Calculated properties

Nb3Cr3N (space group Fd-3m) was studied in r²SCAN, where its volume equals 13.4 Å³/atom. As measured, YNbO4 (C2/c) has a volume of 12.22 Å³/atom (diffraction). fergusonite YNbO4 (space group C2/c) was studied in r²SCAN, where its volume equals 12.3 Å³/atom. Sc4GeS3 (space group Cmmm, No. 65) was studied in r²SCAN, where its volume equals 18.6 Å³/atom. Cs2MgS2 (space group Ibam, No. 72) was studied in HSE, where its volume equals 33.9 Å³/atom. Within r2SCAN+rVV10, RbGdS4 (space group P4/nbm, No. 125) is found to have a volume of 24.3 Å³/atom. TaNi5Cu2 (space group I4/mmm, No. 139) was studied in r²SCAN, where its volume equals 11.4 Å³/atom. Gd3FeO6 (space group Cmc21) was studied in r²SCAN, where its volume equals 13.9 Å³/atom. Within r2SCAN+U, Rb2MnO4 (space group Pnma, No. 62) is found to have a volume of 18.4 Å³/atom. Within HSE, Zr3RhO (space group Cmcm, No. 63) is found to have a volume of 16.6 Å³/atom. Experimentally, GdVO4 (I41/amd) has a volume of 13.63 Å³/atom (diffraction). GdVO4 (space group I41/a) was studied in r²SCAN, where its volume equals 12.2 Å³/atom. Within r2SCAN+rVV10, Rh4In3Ga (space group Im-3m, No. 229) is found to have a volume of 15.6 Å³/atom. Experiment gives AlAs (F-43m) a volume of 22.67 Å³/atom (diffraction). Within r2SCAN+rVV10, zincblende AlAs is found to have a volume of 22.7 Å³/atom. Cu7Ag (space group Pmmm, No. 47) was studied in r²SCAN, where its volume equals 12.2 Å³/atom. Sm2Ga2Te (space group R-3m, No. 166) was studied in rev-vdW-DF2, where its volume equals 25.2 Å³/atom. NaY2RuO6 (space group P21/c) was studied in r²SCAN, where its volume equals 12.1 Å³/atom. Experiment gives PbS (Fm-3m) a volume of 25.86 Å³/atom (120 K, diffraction). rocksalt PbS was studied in r²SCAN, where its volume equals 26.6 Å³/atom. Within r²SCAN, Sc3Ni2 (space group I4/mmm, No. 139) is found to have a volume of 17.7 Å³/atom. Within r²SCAN, TmScIn (space group P6_3/mmc, No. 194) is found to have a volume of 24.8 Å³/atom. Co21Al2B6 (space group Fm-3m, No. 225) was studied in r²SCAN, where its volume equals 9.7 Å³/atom. BaSeO3 (space group P2_1/m, No. 11) was studied in r2SCAN+rVV10, where its volume equals 17.1 Å³/atom. When FeAs (Pnma) is measured, the volume is 13.81 Å³/atom (diffraction). westerveldite (FeAs) was studied in r²SCAN, where its volume equals 14.0 Å³/atom. Within r²SCAN, Sr5Ge2N6 (space group C2/c, No. 15) is found to have a volume of 17.5 Å³/atom. TiSn2O4 (space group P42/mbc) was studied in r2SCAN+U, where its volume equals 15.4 Å³/atom. Sc4GaS3 (space group I4/mmm, No. 139) was studied in r²SCAN, where its volume equals 18.5 Å³/atom. SrCaMgP2 (space group Cmc2_1, No. 36) was studied in r2SCAN+rVV10, where its volume equals 24.6 Å³/atom. Within r²SCAN, Sr2Cu5Al5 (space group Amm2, No. 38) is found to have a volume of 18.3 Å³/atom. RbF·H2O (space group Pnma, No. 62) was studied in r2SCAN+rVV10, where its volume equals 13.4 Å³/atom. Within r2SCAN+D4, Ac4Ir2I (space group R-3m, No. 166) is found to have a volume of 36.1 Å³/atom. TaCrB4 (space group P6/mmm) was studied in r²SCAN, where its volume equals 8.6 Å³/atom. NaHg12 (space group Im-3) was studied in r²SCAN, where its volume equals 26.4 Å³/atom. Experimentally, LaPdTl (P-62m) has a volume of 24.02 Å³/atom (diffraction). Within r²SCAN, LaPdTl (space group P-62m, No. 189) is found to have a volume of 24.6 Å³/atom. Within r2SCAN+rVV10, In2AsP (space group P-4m2, No. 115) is found to have a volume of 26.8 Å³/atom.